At the DFT-r2SCAN level, the Ti₃C₂ MXene (0001) surface (P6₃/mmc) shows a surface formation energy of 1.73 J/m^2.

At the DFT-HSE06 level, arsenopyrite-type FeAsTe shows a calculated smallest valence-to-conduction band separation at the same k-point of 1.61 eV.

At the DFT-r2SCAN level, monoclinic Ba₂Rh₂Sn (C2/c) shows a mean atomic volume of 26.7 Å³ per atom.

According to DFT-PBEsol, the tetragonal Ti₂NbSb (110) surface (P4/mmm) has a surface formation energy of 1.53 J/m^2.

At the DFT-HSE06 level, orthorhombic SrO₃ (Aea2) shows a calculated smallest valence-to-conduction band separation at the same k-point of 4.48 eV and a calculated band gap including spin-orbit coupling of 4.48 eV.

At the r²SCAN0 level, Ba2ErSbO6 (Fm-3m) (remark: 4f moments left out) shows a net spin moment of 0.00 Bohr magnetons per atom.

According to Slack's formula on r²SCAN's elastic constants, langasite-type Sr₃Al₃NbSi₂O₁₄ has a lattice thermal conductivity at 300 K from the Slack model of 5.2 W/mK.

According to DFT-HSE06, La3Sc2Ga3O12 (Ia-3d) has a net spin moment of 0.00 Bohr magnetons per atom.

At the Boltzmann equation in r²SCAN level, rhombohedral InGa₃O₆ (R3) (temperature: 300) shows a κl,avg (300 K, phonon BTE, r2SCAN) of 9.24 W/mK, a lattice contribution to the thermal conductivity along the least conducting axis at 300 K, calculated by solving the BTE with the r²SCAN functional of 9.04 W/mK, a max/min LTC anisotropy at 300 K (DFT-r2SCAN + BTE) of 1.07, an average phonon linewidth-to-frequency ratio at 300 K from the Boltzmann transport equation with r2SCAN of 2.21 % and a proportion of κL due to wave-like phonon tunnelling at 300 K (Boltzmann equation, r2SCAN) of 4.91 %.

According to HSE06, without spin-orbit coupling, orthorhombic Ca₂Al₂O₅ (Ima2) (wavelength: 193, thickness: 2000, diameter: 80, bias: 5, gap: HSE06, bands: semilocal, electron mobility: 18) (remark: with an input set by hand) has a calculated bandgap of the photodiode absorber of 5.31 eV.

At the Meep, on r²SCAN+rVV10 with the gap of HSE06 level, orthorhombic RbLiBeTe₂ (Cmme) shows a wire grid polarizer contrast ratio at 365 nm of 0.6 dB and a transmission of the wire grid at 365 nm of 96 %.

At the r²SCAN+rVV10 level, monoclinic AuGeAs (C2) shows an enthalpy of formation of -0.08 eV atom⁻¹.

At the DD-RSH-CAM with spin-orbit coupling level, SrCu2GeSe4 (Ama2) shows a calculated electronic band gap of 2.18 eV.

At the DFT-r2SCAN level, rock-salt SnAs shows a line resistivity at 8 nm linewidth and 300 K (square cross-section, r2SCAN) of 15.9 micro-ohm cm.

According to DFT-HSE06, K3InP2 (Ibam) has a net spin moment of 0.00 Bohr magnetons per atom.

At the r²SCAN+rVV10 with the gap of HSE06, with independent particles level, chalcopyrite MgSnSb₂ shows a 193 nm k value of the film of 2.30, a film refractive index at 193 nm of 1.04 and a thickness for OD 3 at 193 nm of 49 nm.

At the r²SCAN+rVV10 level, trigonal CaSb₄Te₇ (P-3m1) shows a crystal density of 5.98 g cm⁻³, an E_hull (compound itself excluded from the hull) of 21 meV/atom and a cohesive energy Ec of 2.98 eV atom⁻¹.

At the DFT-r2SCAN level, the monoclinic CaCu₄P₂ (20-1) surface (P2₁/c) shows a surface formation energy of 0.96 J/m^2.

According to DFT-r2SCAN, the trigonal Li₂ZrN₂ (0001) surface (P-3m1) has an ionization energy of 2.42 eV.

According to DFT-r2SCAN, hexagonal TlNbS₂ (P-6m2) has a crystal density of 7.23 g cm⁻³, an E_hull (compound itself excluded from the hull) of 8 meV/atom, a cohesive energy Ec of 4.64 eV atom⁻¹ and a density of states at the Fermi level of 0.45 per eV per atom.

At the DFT-r2SCAN level, orthorhombic ZnSc₆S₄ (Cmcm) shows a net spin moment of 0.00 Bohr magnetons per atom.

According to DFT-PBEsol, rhombohedral CdInPS (R3m) (temperature: 300) has a phonon thermal conductivity κph in the best heat-conducting direction at 300 K (Boltzmann transport, PBEsol functional) of 18.65 W/mK, an orientation-averaged κph at 300 K with all elements monoisotopic, from PBEsol Boltzmann transport of 18.76 W/mK, a PBEsol-BTE ratio of four-phonon to total scattering for heat-transporting modes at T = 300 K of 26.0 %, a phonon mean free path at 50% cumulative lattice thermal conductivity at 300 K (BTE, PBEsol) of 251.9 nm, a κL along a at 300 K (PBEsol, phonon BTE) of 18.65 W/mK and a lattice thermal conductivity along the b axis at 300 K from the Boltzmann transport equation with PBEsol of 18.65 W/mK.

According to DFT-r2SCAN, monoclinic Y₂Mo₂Si₂C (C2/m) has a mean atomic volume of 17.6 Å³ per atom.

According to an optimally tuned hybrid (PBE-based, with a spin-orbit correction), tetragonal K₂BaSnTe₄ (I-42m) has a calculated energy difference ΔEg between the smallest direct and fundamental band gaps using the optimally tuned (OT) hybrid of 0.06 eV.

According to r²SCAN's bands fitted to HSE06's (with spin-orbit coupling), orthorhombic Y₂TeS₂ (Immm) has a HSE06+SOC band gap of the bands used of 2.36 eV.

Measurements on ZnWO4 (P2/c) find a thermal conductivity of 3.17 W/(m K) (along b, 300 K, steady-state longitudinal heat flow). According to DFT-HSE06, sanmartinite (ZnWO₄) (temperature: 300) has a highest principal lattice thermal conductivity at 300 K from the Peierls–Boltzmann equation with the HSE06 hybrid functional of 5.46 W/mK, an average isotopically pure lattice thermal conductivity at 300 K (BTE, HSE06) of 3.65 W/mK, a HSE06-BTE ratio of four-phonon to total scattering for heat-conducting modes at T = 300 K of 11.1 %, a phonon mean free path at 50% cumulative lattice thermal conductivity at 300 K (BTE, HSE06) of 7.9 nm, a κph(300 K) along a from HSE06 Boltzmann transport calculations of 3.54 W/mK and a lattice thermal conductivity along the b axis at 300 K from the Boltzmann transport equation with HSE06 of 1.99 W/mK.

At the DFT-r2SCAN level, tetragonal Sc₂Pt₄GaGe (P4/mmm) shows a second-highest principal plasma energy divided by the highest of 0.97, a fraction of incident solar radiation absorbed by a flat surface of 38 %, a daylight transmittance at a film thickness of 10 nm of 24 %, a −ε1/ε2 at 633 nm of 0.10, a reflectance at 633 nm of 58 % and a reflectance difference between polarizations at 633 nm of 31 points.

According to DFT-r2SCAN, rhombohedral TlHoTe₂ (R-3m) has a rigidity modulus of 21 GPa and an E of 53 GPa.

At the DFT-r2SCAN level, MnNi5 (P4/mmm) shows a mean atomic volume of 11.0 Å³ per atom.

At the DFT-r2SCAN level, orthorhombic Ti₃Sn₂O₁₀ (Cmm2) shows a high-frequency dielectric constant of 5.60, a minimum optical phonon frequency at q = 0 of -73 cm^-1 and a highest zone-centre phonon wavenumber with the longitudinal-optical (LO) correction of 791 cm^-1.

According to DFT-r2SCAN, trigonal Ti₂SnO₆ (P-31m) has a crystal density of 5.33 g cm⁻³, an E_hull (compound itself excluded from the hull) of 45 meV/atom and a cohesive energy Ec of 6.09 eV atom⁻¹.

According to isotropic Eliashberg theory in r²SCAN, orthorhombic Ba₂AuIn₅ (Amm2) has an isotropic Eliashberg Tc of 0.5 K.